DFT results

Within r2SCAN, MnK$_2$S$_2$ [Ibam] (on the lattice of Rb2MnS2) is found to have a largest atomic spin magnetic moment of 4.246 μ_B. When unstrained MnK2S2 (orthorhombic MnK2S2 type, Ibam) is measured, the ordered moment is 2.279 μB (single crystal, for Mn, 4 K, single-crystal neutron diffraction).

Bi$_{2}$FeAlO$_{6}$ [R3] (under uniaxial strain of +3% in the [0001] direction) was studied in PBE, where its largest atomic spin magnetic moment equals 3.705 μ_B, its strain energy per atom equals 4.250 meV atom⁻¹ and its axial stress under uniaxial loading (tensile positive) equals 4.010 GPa.

hexagonal GdH$_3$O$_3$ was studied in r2SCAN, where its largest atomic spin magnetic moment equals 6.763 μ_B.

Within optB88-vdW, ScBi2FeO6 [R3] (-0.75% uniaxial strain along [0001]) (remark: not the ground state) is found to have a largest atomic spin magnetic moment of 3.926 μ_B.

colquiriite-type LiCaVF6 [P-31c] was studied in r2SCAN, where its largest atomic spin magnetic moment equals 1.850 μ_B.

Within PBE+U, calcite-type CrBO$_3$ (spins ferromagnetic) is found to have a largest atomic spin magnetic moment of 2.940 μ_B.

CsRbMnCl4 [I4mm] (spins ferromagnetic) was studied in PW91, where its largest atomic spin magnetic moment equals 4.348 μ_B.

CeLaO$_3$ [P3m1] (+2.4% biaxial strain in the (0001) plane) was studied in PBEsol+D3(BJ), where its largest atomic spin magnetic moment equals 0.792 μ_B.

Fe$_2$Li$_6$Na$_8$O$_9$ [P1] was studied in PBE+U, where its largest atomic spin magnetic moment equals 3.670 μ_B.

Within PBE+U, CoBi2O6 [P1] is found to have a largest atomic spin magnetic moment of 2.950 μ_B.

NiPtF6 [R-3] was studied in PBEsol, where its largest atomic spin magnetic moment equals 1.630 μ_B.

Ni$_3$TeO$_6$ [R3] (spins alternating (10-10) planes) was studied in r2SCAN, where its largest atomic spin magnetic moment equals 1.642 μ_B and its energy with respect to the ferromagnetically initialized state equals -7.40 meV per Ni atom. In the lab, Ni3TeO6 (R3) shows an ordered moment of 1.93 μB (for Ni, taken as equal on the three Ni sites, at 1.5 K, by neutron diffraction, on a powder).

Al$_2$FeLaO$_6$ [P4/mmm] was studied in PBEsol, where its largest atomic spin magnetic moment equals 3.866 μ_B.

Within PBE+U, BaPb3V4O12 [R-3] is found to have a largest atomic spin magnetic moment of 1.010 μ_B.

V$_2$STe$_2$ [P3m1] was studied in PBE, where its largest atomic spin magnetic moment equals 1.041 μ_B.

MnCaN$_2$ [P6$_3$/mmc] (+1.5% biaxial strain in the (11-20) plane, other dimensions held) was studied in PBE, where its largest atomic spin magnetic moment equals 2.881 μ_B, its strain energy per atom equals 5.830 meV atom⁻¹ and its average of the two in-plane principal stresses (tension taken as positive) equals 5.871 GPa.

rhombohedral FeBiO$_3$ [R3c] (-2% uniaxial strain along [0001]) was studied in PBEsol, where its largest atomic spin magnetic moment equals 3.589 μ_B, its strain energy per atom equals 2.123 meV atom⁻¹ and its axial stress under uniaxial loading (tensile positive) equals -2.503 GPa. Experiment gives unstrained FeBiO3 (R3c) an ordered moment of 3.8 μB (for Fe, approximate).

Within PBE, AlFe$_3$O$_6$ [R3] (-1.6% uniaxial strain along [0001]) is found to have a largest atomic spin magnetic moment of 3.776 μ_B, a strain energy per atom of 1.931 meV atom⁻¹ and an axial stress under uniaxial loading (tensile positive) of -3.734 GPa.

Within HSE06, MgCoO2 [R-3m] (at 4 GPa) is found to have a largest atomic spin magnetic moment of 2.618 μ_B.

Within r2SCAN, Mn$_2$Ca$_3$O$_7$ [Cmc2$_1$] (+3% uniaxial strain along [001]) is found to have a largest atomic spin magnetic moment of 2.781 μ_B, a strain energy per atom of 5.332 meV atom⁻¹ and an axial stress under uniaxial loading (tensile positive) of 5.279 GPa.

Within HSE06, MnSe [R-3m] (at 6 GPa) is found to have a largest atomic spin magnetic moment of 4.374 μ_B.

Within r2SCAN+rVV10, MnMgSe$_2$ [I4$_1$/amd] is found to have a largest atomic spin magnetic moment of 4.442 μ_B.

ilmenite TiFeO3 [R-3] (+1% uniaxial strain along [0001]) was studied in PBE+U, where its largest atomic spin magnetic moment equals 3.590 μ_B. When unstrained TiFeO3 (R-3) is measured, the ordered moment is 4 μB (for Fe, approximate, neutron diffraction).

MgMnO2 [R-3m] was studied in WC (remark: not the ground state), where its largest atomic spin magnetic moment equals 4.434 μ_B.